Simulation summary

Sr₂GaNbO₆ [I4/m] was studied in DFT (r2SCAN), where its heat of formation equals -2.98 eV per atom.
The (10-10) surface of Ba3Sr3Bi2N2 [P63/mmc] was studied in r2SCAN+rVV10, where its E_vac − E_VBM equals 3.09 eV.
Within Boltzmann equation in r2SCAN+U, ZnFe(CO₃)₂ [R3̄] is found to have a wave-like tunneling fraction of the lattice thermal conductivity at room temperature from the Boltzmann transport equation with r2SCAN+U of 6.63 % and a mean relative phonon linewidth at room temperature (BTE, r2SCAN+U) of 2.04 %.
Within DFT (r2SCAN), Y4Zr3O12 [P1] is found to have a r2SCAN high-frequency relative permittivity of 4.26.
Within DFT (r2SCAN), Pr₆P₅ [C2/m] is found to have a V/N of 28.5 Å^3/atom.
Ta₉O₂₁(PO₄) [I4̄] was studied in DFT (r2SCAN), where its theoretical Kane energy EP of the lowest direct interband transition equals 0.00 eV.
Within Boltzmann equation in PET-MAD, on a structure that the potential relaxed and DFT didn't, ZrSiO₄ [I4₁/amd] (temperature: 300) is found to have a Tr(κL)/3 at room temperature (BTE, ML interatomic potential) of 23.40 W/(m·K), a phonon thermal conductivity in the direction of highest conductivity at room temperature from Boltzmann transport calculations with an ML potential of 29.78 W/(m·K), a lattice contribution to the thermal conductivity at room temperature, minimized over direction (Boltzmann equation, ML interatomic potential) of 20.22 W/(m·K), a κL,max/κL,min at room temperature (MLIP, BTE) of 1.47, a mean phonon thermal conductivity κph at room temperature for isotopically pure material (Boltzmann transport, machine-learned force field) of 23.96 W/(m·K) and a phonon ⟨Γ/ω⟩ at room temperature (MLIP, BTE) of 0.79 %. When it is measured, the thermal conductivity is 0.05 W/(cm K) (zircon, ceramic).
LaMnN₃ [C2/m] was studied in r2SCAN with independent particles and HSE06's gap, where absorption reaches 1 per μm (remark: by direct transitions alone, 0.42 eV above the indirect gap), where its photon energy at which the absorption coefficient reaches 1 μm⁻¹ equals 2.36 eV.
Within DFT (r2SCAN), elpasolite Rb₂KGaF₆ is found to have a volumetric mass density of 3.85 g/cm³, a decomposition energy (negative if stable) of -16 meV per atom and an E_coh of 4.11 eV per atom.
PbNiF6 [R-3] (temperature: 300) was studied in Boltzmann equation in the hybrid HSE06 (remark: without scattering by spins), where its average lattice thermal conductivity at room temperature from the Boltzmann transport equation (HSE06) equals 4.23 W/(m·K), its HSE06 Boltzmann-transport lattice thermal conductivity κl along the poorest-conducting direction at room temperature equals 3.69 W/(m·K) and its max/min LTC anisotropy at room temperature (DFT-HSE06 + BTE) equals 1.44.
Within DFT (r2SCAN), Sc5Zr3N8 [R-3m] is found to have a heat of formation of -2.13 eV per atom.
Within DFT (r2SCAN), Ti₄GaC₃ [P6₃/mmc] (spin-orbit: if heavy) is found to have a ρph(300 K) along the best-conducting direction (r2SCAN, SOC-corrected where applicable) of 13.97 micro-ohm cm, a r2SCAN electrical resistivity anisotropy ratio (max/min, including any SOC correction) of 5.47, a phonon contribution to the resistivity at 77 K from Ziman's formula with the r2SCAN functional and any spin-orbit coupling (SOC) correction of 2.35 micro-ohm cm, a (1/ρ)(dρ/dT) of the phonon-limited resistivity at room temperature in r2SCAN with any SOC correction of 0.420 % per K, a r2SCAN Drude scattering time τ of electrons at room temperature, including any SOC correction of 26.1 fs and a Drude plasma energy at the r2SCAN level, with any correction for the spin-orbit interaction of 3.13 eV.
ScAlCO [P6₃mc] was studied in Slack's formula on r2SCAN's elastic constants, where its lattice thermal conductivity estimated with the Slack equation at room temperature equals 54.58 W/(m·K).
Within r2SCAN+rVV10, AgZnInSe₃ [Cm] is found to have a maximum eigenvalue of the hole effective-mass tensor of 22.91 mₑ, a VB1–VB2 splitting at the VBM of 1.45 eV, a minimum energy spacing between the highest and second-highest valence bands near the band edge of 0.37 eV and a splitting between the spin-up and spin-down valence band maxima of 0.00 eV.
ilmenite-type MgGeO₃ was studied in DFT (r2SCAN), where its volumetric mass density equals 4.96 g/cm³, its decomposition energy (negative if stable) equals 9 meV per atom and its E_coh equals 5.16 eV per atom. In experiments on it, the density is 4.97 g/cm³ (ilmenite).
Within hybrid DFT (HSE06), Zn₂MnTa₂O₈ [C2/c] is found to have a theoretical band-gap energy of 4.07 eV.
Within r2SCAN0, LiDyO₂ [Pnma] (remark: 4f moments left out) is found to have a magnetic moment of 0.00 μ_B/atom.
CaLaGa₃OS₆ [P2₁] was studied in DFT (r2SCAN), where its r2SCAN high-frequency relative permittivity equals 5.12.
Within DFT (r2SCAN), the ZnSO₄ (021) surface [Pnma] is found to have an E_surf of 0.53 J/m².
HfMn₆Ga₂Sn₄ [P6/mmm] was studied in DFT (r2SCAN), where its K0 equals 82 GPa.
V₃Re [Fm3̄m] was studied in r2SCAN, with independent particles, where its extinction coefficient k of the film at 248 nm equals 3.82 and its 248 nm refractive index (RI) of the film equals 1.95.
La3GaTe2 [C2/m] was studied in hybrid DFT (HSE06), where its magnetic moment equals 0.00 μ_B/atom.
Within Boltzmann equation in r2SCAN, with Ge's mass set to 28.1, Mg₂SnGeN₄ [I4̄2m] (temperature: 300, mass of: Ge, mass: 28.1) is found to have an average lattice thermal conductivity at room temperature (BTE, r2SCAN) with the atomic mass of one element changed of 53.06 W/(m·K), a lattice thermal conductivity along the most conductive direction at room temperature (BTE, r2SCAN, atomic mass of one element changed) of 56.71 W/(m·K), a lowest directional κL at room temperature (r2SCAN, phonon BTE, mass of one element altered) of 45.77 W/(m·K), a κ_lat anisotropy ratio (max/min) at room temperature from the r2SCAN phonon BTE with mass substitution on a single element of 1.24, a direction-averaged κL at room temperature without isotope scattering (r2SCAN phonon BTE, modified atomic mass for one element) of 59.52 W/(m·K) and a mean fractional linewidth ⟨Γ/ω⟩ at room temperature from the phonon BTE (r2SCAN, one element assigned a different mass) of 0.35 %.
Within DFT (r2SCAN), the argyrodite Cu₈SiS₆ (010) surface is found to have an E_vac − E_VBM of 5.36 eV.
delafossite CuGaO₂ [R3̄m] was studied in r2SCAN+U, where its four-phonon scattering fraction for heat-carrying modes at room temperature from the Boltzmann transport equation with r2SCAN+U equals 14.5 %.
Mn₅O₈ [C2/m] was studied in DFT (r2SCAN), where its V/N equals 10.3 Å^3/atom. Experiment gives it a volume of 10.42 Å³/atom (diffraction).
the Sc₃Zr₂In₃ (114) surface [Immm] was studied in DFT (r2SCAN), where its E_surf equals 1.27 J/m².
the Sr₂Ni (201) surface [C2/m] was studied in DFT (r2SCAN), where its E_surf equals 0.40 J/m².
Within DFT (r2SCAN), the AgHgAsO₄ (110) surface [Cmcm] is found to have an E_surf of 0.75 J/m².
Cu3PS4 [Pmn21] was studied in DFT (r2SCAN), where its magnetic moment equals 0.00 μ_B/atom.
Within DFT (r2SCAN), the BaAu₂GeSe₄ (010) surface [I222] is found to have an E_surf of 0.16 J/m².
Within a thermal average over PBEsol's bands (fitted to HSE06's, with spin-orbit coupling), CuPN₂ [I4̄2d] is found to have an electron conductivity effective mass (HSE06) of 0.394 mₑ and a hole conductivity effective mass (HSE06 bands) of 2.591 mₑ.